DFT-r2SCAN predicts that CuCrRuO6 (P-31c, #163) has an incompressibility K of 132 GPa.
Experiment gives Bi2O3 (alpha, monoclinic, P21/c) a bulk modulus of 85.4 GPa (powder, 300 K, high-pressure synchrotron XRD). DFT-r2SCAN gives Bi2O3 (Pbcn) an incompressibility K of 23.8 GPa.
DFT-r2SCAN gives Ti9SnO20 (C2/m, #12) an incompressibility K of 200 GPa.
DFT-r2SCAN predicts that ScNi2B4 (Immm, #71) has an incompressibility K of 219 GPa.